Calculated properties

[HSE06@PBE] MgGeP2 (I-42d), (110) surface, 6.1 Å film: electron affinity = 4.46 eV
[HSE] SnO (tin monoxide), 2D sheet: electron affinity = 2.05 eV
[r²SCAN] MgSnO2(010) surface (P21/m, monoclinic), 7.0 Å film: electron affinity = 2.68 eV
[GGA-PBEsol] Ga3PAs2 (Pmn21), (100) surface, 4.0 Å film: electron affinity = 3.75 eV
[GGA-PBEsol] CuBS2(110) surface (I-42d, tetragonal), 5.3 Å film: electron affinity = 4.57 eV
[HSE06@PBE] MgGeBr6, 2D sheet: electron affinity = 5.43 eV
[AM05] ordered GaAs0.8Sb0.2(11-20) surface (R3m, rhombohedral), 6.2 Å film: electron affinity = 4.48 eV
[GGA-PBEsol] CaTe (calcium telluride), thin (110)-oriented layer, about 9 Å thick, with Mg for the outermost Ca: electron affinity = 4.18 eV
[HSE06@PBE] alpha-GeSe (Pnma), sheet, 4 layers: electron affinity = 3.50 eV [lab value: GeSe (Pnma): electron affinity 4.27 eV (ionisation energy less the band gap)]
[HSE06@PBE] Al2GaPAs2(100) surface (Imm2, orthorhombic), 7.9 Å film: electron affinity = 3.93 eV
[revPBE] MgHgZnS3(11-20) surface (P3m1, trigonal), 7.9 Å film: electron affinity = 4.02 eV
[r²SCAN] CuPt-ordered In0.5Ga0.5As(11-20) surface (R3m, rhombohedral), 4.2 Å film: electron affinity = 3.51 eV
[HSE06@PBE] beta-Si3N4 (P63/m), (0001) surface, 7.3 Å film: electron affinity = 3.40 eV [lab value: Si3N4 (amorphous): electron affinity 2.1 eV]
[GGA-PBEsol] wolframite-type scandium niobate(001) surface (P2/c, monoclinic), 7.6 Å film: electron affinity = 3.75 eV
[r²SCAN] 2H-WSSe (P63mc), sheet, 2 layers (remark: doubtful): electron affinity = 3.44 eV
[HSEsol] B2 cesium hydride(110) surface, 8.2 Å film: electron affinity = 0.76 eV
[r²SCAN] tetragonal germanium dioxide(100) surface, 11.2 Å film: electron affinity = 6.51 eV
[PBEsol+D3] KH2N(100) surface (P42/ncm, tetragonal), 5.0 Å film: electron affinity = 0.94 eV
[LAK] In2Ga3P2As3(010) surface (Imm2, orthorhombic), 4.1 Å film: electron affinity = 3.58 eV
[LDA] zinc blende aluminum phosphide(110) surface, 5.8 Å film: electron affinity = 5.37 eV
[GGA-PBE] CuInS2 (copper indium sulfide) (P63/mmc, hexagonal), (11-20) slab, 7.9 Å film: electron affinity = 4.21 eV [lab value: CuInS2 (chalcopyrite, I-42d): electron affinity 4.04 eV]
[GGA-PBE] MgSiO3 (magnesium metasilicate) (Pnma, orthorhombic), (001) slab, 9.7 Å film: electron affinity = 3.31 eV
[GGA-PBEsol] Sc2InGaO6(10-10) surface (P-3m1, trigonal), 8.7 Å film: electron affinity = 3.89 eV
[PBE+D3] CdCl2-type cadmium bromide (R-3m, rhombohedral), 2D sheet, 2 layers: electron affinity = 4.19 eV